Computed values

formula  symmetry  case  method  remark  result  expt.
fluorite MgF$_{2}$  Fm$\bar{3}$m, cubic  -  GGA-PBE  -  total (electronic + ionic) dielectric constant 10.8  MgF2 (P42/mnm): static permittivity 5.1
monoclinic TaTiSi$_{2}$ (tantalum titanium silicide)  P2$_{1}$/m, monoclinic  in the HfTiSi$_{2}$ lattice  GGA-PBE  -  mean density of states in a window of roughly ±0.2 eV centred on E$_{F}$ 0.579 states/eV per atom  -
LiInPCl  R3m  at 8 GPa  PBE+D3(BJ)  -  length of lattice vector a 3.803 Å; lattice parameter c 17.14 Å; theoretical density 4.366 g/cm³; average nearest-neighbor distance 2.469 Å; shortest Cl–neighbor distance in the first coordination shell 2.488 Å; maximum first-shell bond length around chlorine 2.488 Å  -
WPdGe  P-62m  -  GGA-PBEsol  -  mean density of states in a window of roughly ±0.2 eV centred on E$_{F}$ 0.703 states/eV per atom  -
rhombohedral GeSi$_{7}$  R3, rhombohedral  -  GFN1-xTB (tight binding)  -  atomic volume 20.5 Å^3/atom  -
trigonal MgCd$_{3}$Zn$_{2}$S$_{6}$ (magnesium cadmium zinc sulfide)  P3m1, trigonal  +0.75% strain applied along the [1$\bar{1}$00] axis  PET-OMat-S (machine-learned potential)  -  energy relative to the unstrained structure 0.249 meV/atom; σ (uniaxial, tension positive) 0.445 GPa  -
Au2Cu2In3Sn  Pmm2  -  GGA-PBE  without LO-TO splitting  highest Γ-point phonon frequency 169 cm^-1  -
rhombohedral YGaN$_{2}$ (yttrium gallium nitride)  R$\bar{3}$m, rhombohedral  -  MACE-MPA-0 (machine-learned potential)  -  lowest zone-center optical phonon frequency (negative if imaginary) 89.18 cm^-1  -
In$_{2}$TeSe  -  two-dimensional structure, +2% in-plane uniaxial strain perpendicular to the shortest lattice vector  PW91  -  lowest zone-center optical phonon frequency (negative if imaginary) 33.95 cm^-1  -
Ge2Se3S  -  sheet  PW91  doubtful: it includes the strain energy of another functional's geometry  formation enthalpy -0.13 eV/atom  -
rhombohedral KTiS$_{2}$ (potassium titanium sulfide)  R$\bar{3}$m, rhombohedral  biaxially strained by -1.5% in the (11$\bar{2}$0) plane  GGA-PBE  -  mean density of states in a window of roughly ±0.2 eV centred on E$_{F}$ 0.451 states/eV per atom; ⟨v$_{F}$⟩ 2.015 10⁵ m/s; spin polarisation of the electronic states near the Fermi level 55.65 %; highest spin magnetic moment among all atomic sites 0.750 Bohr magnetons; energy relative to the unstrained structure 4.029 meV/atom; mean biaxial stress (tension positive) -1.908 GPa  -
cubic perovskite BaSnO$_{3}$  -  -  WC  -  atomic volume 14.3 Å^3/atom  volume 13.87 Å³/atom (diffraction)
Ta2V2Ni2B  I-4m2  -  GGA-PBE  -  highest spin magnetic moment among all atomic sites 0.240 Bohr magnetons  -
orthorhombic Ir-Ni-Co-Al compound Ir$_{2}$NiCoAl$_{4}$  Cmmm, orthorhombic  -  DFT-LDA  -  atomic volume 12.2 Å^3/atom  -
cubic PbTiO$_{3}$  Pm$\bar{3}$m, cubic  Pmmm initial structure  GGA-PBEsol  -  lowest zone-center optical phonon frequency (negative if imaginary) -147.9 cm^-1; one-third of the trace of the high-frequency dielectric tensor 8.637; mean long-wavelength refractive index 2.939; birefringence n$_{∥}$ − n$_{⊥}$ relative to the optic axis 0.000  PbTiO3 (P4mm): electronic permittivity 7 (300 K); PbTiO3 (tetragonal, P4mm): refractive index 2.75 (at 589 nm)
monoclinic In$_{3}$Al$_{2}$GaN$_{3}$As$_{3}$  Cm, monoclinic  -  GGA-PBEsol  -  mean density of states in a window of roughly ±0.4 eV centred on E$_{F}$ 0.092 states/eV per atom  -
t-HfO$_{2}$  -  under 2 GPa pressure  GGA-PBE  -  atomic volume 11.1 Å^3/atom  HfO2 (P21/c) at ambient pressure: volume 11.53 Å³/atom (diffraction)
monoclinic InSbSeTe$_{2}$  Cm, monoclinic  -  PET-OMat-S (machine-learned potential)  -  lowest zone-center optical phonon frequency (negative if imaginary) 11.69 cm^-1  -
monoclinic Sc$_{5}$In$_{2}$GaN$_{8}$ (scandium indium gallium nitride)  Cm, monoclinic  -  GGA-PBEsol  -  atomic volume 11.3 Å^3/atom  -
trigonal Zr$_{2}$GeSiO$_{8}$  P3, trigonal  +0.75% strain applied along the [11$\bar{2}$0] axis  GGA-PBEsol  -  hole conductivity effective mass (directional harmonic mean) 2.232 m_e; energy relative to the unstrained structure 0.140 meV/atom; σ (uniaxial, tension positive) 0.349 GPa  -
hexagonal Mo-Sn compound MoSn$_{2}$  P6$_{2}$22, hexagonal  biaxially strained by +1.6% in the (0001) plane  GGA-PBEsol  -  length of lattice vector a 5.261 Å; lattice parameter c 7.339 Å; theoretical density 9.440 g/cm³; average nearest-neighbor distance 2.872 Å; shortest Sn–neighbor distance in the first coordination shell 2.872 Å; maximum first-shell bond length around tin 3.097 Å  -
rhombohedral YSc$_{2}$InN$_{4}$ (yttrium scandium indium nitride)  R3m, rhombohedral  biaxially strained by +1.5% in the (0001) plane  r²SCAN  -  conduction-band effective mass 0.46 m_e  -
Sr2ZnMoO6  Fm-3m  +0.75% biaxial strain in the (110) plane  PBE0@PBE  -  calculated E$_{gap}$ 4.73 eV  unstrained Sr2ZnMoO6 (I4/m): band gap 2.7 eV (powder, diffuse reflectance)
trigonal Ga$_{4}$Te$_{3}$S  P3m1, trigonal  -  PBE+D3(BJ)  -  stiffness matrix element C13 11.67 GPa; stiffness matrix element C33 39.30 GPa; stiffness matrix element C44 10.16 GPa; ν$_{H}$ 0.250  -